First-principles data

Formula  Space group  System  Functional  Atomic volume [Å³/atom]  measured
TiNi₄Al₃  #139  -  DFT (r2SCAN)  12  -
Al₂O₃ (alumina)  #60  -  DFT (r2SCAN)  8  Al2O3 (R-3c): volume = 8.47 Å³/atom (diffraction)
UV₂  #227  +3% uniaxial deformation along [001]  DFT (r2SCAN)  16  -
Ti4TaCrGe4  P3m1  -  PET-OMat-S (machine-learned potential)  18  -
W2V2STe7  P3m1  +1% biaxial strain in the (0001) plane  r2SCAN+rVV10  25  -
Sc₂InS  #166  -  r2SCAN+D3(BJ)-ATM  21  -
InGa4As4Sb  Cm  -  DFT (r2SCAN)  25  -
Mo3VS2Se6  Pm  -1.2% biaxial strain in the (001) plane  rev-vdW-DF2  19  -
wurtz-stannite AgCd₂GaS₄  -  -1.2% uniaxial deformation along [001]  DFT (PBEsol)  23  unstrained AgCd2GaS4 (Pmn21): volume = 23.30 Å³/atom (293 K, diffraction)
SrLu₂HfO₆  #148  under biaxial strain of -1% in the (0001) plane  DFT (r2SCAN)  15  -
LiHF₂ (lithium bifluoride)  #166  -  DFT (LDA)  8  -
LaVS₄  #88  -  hybrid DFT (HSE06)  24  -
hexagonal tantalum diboride  -  -  r2SCAN+rVV10  9  volume = 8.90 Å³/atom (diffraction)
ordered Ba₀.₅Ca₀.₅Mg₂Sb₂  #67  -  DFT (PBEsol)  29  -
Sr2PtAuZn12  I4/mmm  -  r2SCAN+SOC  19  -
Y2TaMoCSi2  Cm  -  HSE12+SOC  18  -
UPS  #129  -  PBEsol+U  20  volume = 19.34 Å³/atom (diffraction)
ordered GaInTe₂.₅Se₀.₅  #1  -  PET-OMat-S (machine-learned potential)  34  -
Pb₂Cd₃SeTe₄  #107  P = 6 GPa  SOGGA11  27  -
ordered Rb₀.₅K₀.₅BaP  #115  -  DFT (r2SCAN)  38  -
Ba₂IrO₄  #139  under biaxial strain of +2% in the (001) plane  r2SCAN+SOC  16  -
Ga₂Al₃N₃P₂  #160  -  MS0  14  -
Ca₂TaO₄  #139  -  DFT (r2SCAN)  13  -
MgSc₂HfO₆  #148  -  DFT (PBEsol)  12  -
PtNi₇  #187  -  DFT (PBEsol)  11  -
Cu2SnTe3  Cmc21  +2% biaxial strain in the (001) plane  DFT (PBEsol)  29  -
Ta₂WSiC₄  #156  under biaxial strain of +0.75% in the (0001) plane  DFT (r2SCAN)  13  -
3R-copper aluminum oxide  -  +3% uniaxial deformation along [11̄00]  DFT (r2SCAN)  10  unstrained CuAlO2 (R-3m): volume = 10.04 Å³/atom (diffraction)
RuO₄ (ruthenium tetroxide)  #15  -0.75% uniaxial deformation along [100]  r2SCAN+D3(BJ)  14  -
EuAgTeF  #129  +3% uniaxial deformation along [110]  DFT (PBEsol)  21  -
Ni8PdAu3  P-6m2  -  optPBE-vdW  14  -
LaCrO3  R-3c  -  DFT (PBEsol)  11  volume = 11.79 Å³/atom (diffraction)